With MS2, we obtain for SnSi6C (space group P-42m) (-1.2% biaxial strain in the (001) plane) a computed E_gap of 0.00 eV.
Calculations on YFI2 (space group P63/mmc, No. 194) with B3PW91 yield a computed E_gap of 3.98 eV.
With DFT-r2SCAN, we obtain for AlTiSi (space group P-62m, No. 189) (in the unit cell of ScAlSi) a computed E_gap of 0.00 eV.
With r²SCAN+rVV10, we obtain for L10 CoFe a computed E_gap of 0.00 eV. In experiments on CoFe (phase not stated), the band gap is 0 eV (metallic, no gap).
Calculations on Ga4NSb3 (space group Pmm2) with DFT-r2SCAN yield a computed E_gap of 0.00 eV.
With AM05, we obtain for BiAlZnTe (space group Cm, No. 8) a computed E_gap of 0.30 eV.
Calculations on KIrS2 (space group R-3m) with r²SCAN+D3(BJ)-ATM yield a computed E_gap of 1.52 eV.
With r²SCAN+SOC, we obtain for Ag2MgSc3 (space group P4/mmm, No. 123) a computed E_gap of 0.00 eV.
With HISS, we obtain for HgSnSTe (space group C2/m) (on the lattice of PbSnSTe) a computed E_gap of 0.00 eV.
Calculations on PdIrSi2 (space group Pmn21, No. 31) with SCAN yield a computed E_gap of 0.00 eV.
With DFT (LDA), we obtain for ZrHfS3Te (space group Cm, No. 8) (under biaxial strain of -1.5% in the (100) plane) a computed E_gap of 0.00 eV.
Calculations on MnP-type PtGe (space group Pnma) (+1.5% biaxial strain in the (100) plane, other dimensions held) with HSE12s+SOC yield a computed E_gap of 0.00 eV. When unstrained PtGe (B31, Pnma) is measured, the band gap is 0 eV (a metal, no gap).
With DFT-PBEsol, we obtain for MgAgAs-type SnAuSc (-3% [001] uniaxial strain) a computed E_gap of 0.00 eV.
Calculations on Al2Mg2S3Te2 (space group P-3m1, No. 164) (P = 1.5 GPa) with HSE06+D3 yield a computed E_gap of 2.88 eV.
Calculations on W2Ge (space group P-3m1, No. 164) with DFT-r2SCAN yield a computed E_gap of 0.00 eV.
With DFT-r2SCAN, we obtain for Ru2PtNi (space group Pmm2) a computed E_gap of 0.00 eV.
With SCAN, we obtain for GaAl3P2As2 (space group Amm2, No. 38) a computed E_gap of 1.54 eV.
With HSE12, we obtain for PtPdTe2 (space group C2/m, No. 12) a computed E_gap of 0.00 eV.
Calculations on Al3Fe4Ge (space group P4/mmm, No. 123) with DFT-HSE06 (remark: doubtful: it relaxed to a cell whose proportions differ from the given one's by over 8%) yield a computed E_gap of 0.00 eV.
With LAK, we obtain for Ga2RhRu (space group Fm-3m, No. 225) a computed E_gap of 0.00 eV.
Calculations on plumbous oxide (space group I4/m, No. 87) with DFT-HSE06 yield a computed E_gap of 2.30 eV. When PbO (litharge (α, tetragonal), P4/nmm) is measured, the band gap is 1.9 eV.
Calculations on HgCdSeTe (space group Pm, No. 6) with BEEF-vdW yield a computed E_gap of 0.00 eV.
With r²SCAN+SOC, we obtain for Al5Cu3 (space group Amm2, No. 38) a computed E_gap of 0.00 eV.
Calculations on ZnCdS2 (space group R3m, No. 160) (-2.4% [0001] uniaxial strain) with DFT-HSE06 yield a computed E_gap of 2.53 eV.
With PBEsol+DMFT, we obtain for MoRbTeO6 (space group P312, No. 149) (-1% [0001] uniaxial strain) a computed E_gap of 0.00 eV.
With v2-sregTM, we obtain for SnCoMg2 (space group P63/mmc, No. 194) (-2% [11-20] uniaxial strain) a computed E_gap of 0.00 eV.
Calculations on IrMo3 (space group Pm-3n, No. 223) (+1% [111] uniaxial strain) with HSE12 yield a computed E_gap of 0.00 eV. Measurements on unstrained IrMo3 (Pm-3n) find a band gap of 0 eV (a metal, no gap).
With DFT (LDA), we obtain for In2Al3As5 (space group I-4m2) (at 4 GPa) a computed E_gap of 1.22 eV.
Calculations on SnPdCa (space group P4/nmm, No. 129) with DFT (LDA) yield a computed E_gap of 0.00 eV.
With LDA (VWN), we obtain for HfCo2Ga (space group Fm-3m) (-3% uniaxial strain along [111], other dimensions held) a computed E_gap of 0.00 eV.
With r²SCAN+rVV10, we obtain for r-boron nitride (+3% strain along [11-20], no Poisson relaxation) a computed E_gap of 4.44 eV. In experiments on unstrained BN (3-layer polytype, R3m), the optical gap is 5.95 eV (8 K, micro-photoluminescence).
Calculations on BiLi2Rb4Sb (space group Amm2, No. 38) with rev-vdW-DF2 yield a computed E_gap of 0.45 eV.